Computed values

Compound  Symmetry  Method  Mean atomic volume [Å3/atom]  experiment
S2N2  P21/c  HSE06+D3  16.5  -
ZnSb₃O₅F  Cc, no. 9  r2SCAN+U+rVV10  15.0  -
AgNiPS4  I4/mcm  r2SCAN+rVV10  19.6  -
LaGaTe3  P-1  r2SCAN+rVV10  31.6  -
Ni₂WO₅  P-1, no. 2  r2SCAN+U  10.9  -
NiAs-type CuSn  P63/mmc  r²SCAN  18.6  volume 19.33 Å³/atom (diffraction)
BiSc₃Te₆  P4/mmm, no. 123  r2SCAN+rVV10  29.4  -
CsFeO₂  P4₂/mnm, no. 136  r2SCAN+U  22.3  -
Gd2VO5  Cm  r2SCAN+U  12.2  -
Ni₁₁Sb  P4/nmm, no. 129  r²SCAN  12.1  -
Sc₂Si  R-3, no. 148  r²SCAN  20.3  -
Nb₃N₂  Immm, no. 71  r²SCAN  12.4  -
W₉Si  P4/nmm, no. 129  r²SCAN  15.5  -
Sr4ZnO5  Pca21  r²SCAN  16.2  -
Ti₂VTeSe₄  C2/m, no. 12  r2SCAN+rVV10  21.7  -
Li₅BiO  Cmme, no. 67  r²SCAN  14.4  -
Ca2MgBe6Al3P9  P63  r²SCAN  16.9  -
mercury(II) metavanadate  Pbcn, no. 60  r2SCAN+rVV10  11.2  HgV2O6 (Pbca): volume 11.81 Å³/atom (diffraction)
Co6O7  C2/m  r2SCAN+U+rVV10  10.4  -
Al₃NbO₆  C2/m, no. 12  r²SCAN  10.1  -
LiFeTe₂  P-3m1, no. 164  r²SCAN  23.4  -
Ba₂CaPb₂Sn₄  C2/m, no. 12  r2SCAN+rVV10  34.3  -
Al₃B₂  P3, no. 143  r²SCAN  12.2  -
GaSnF₇  P-1, no. 2  r2SCAN+U+rVV10  11.6  -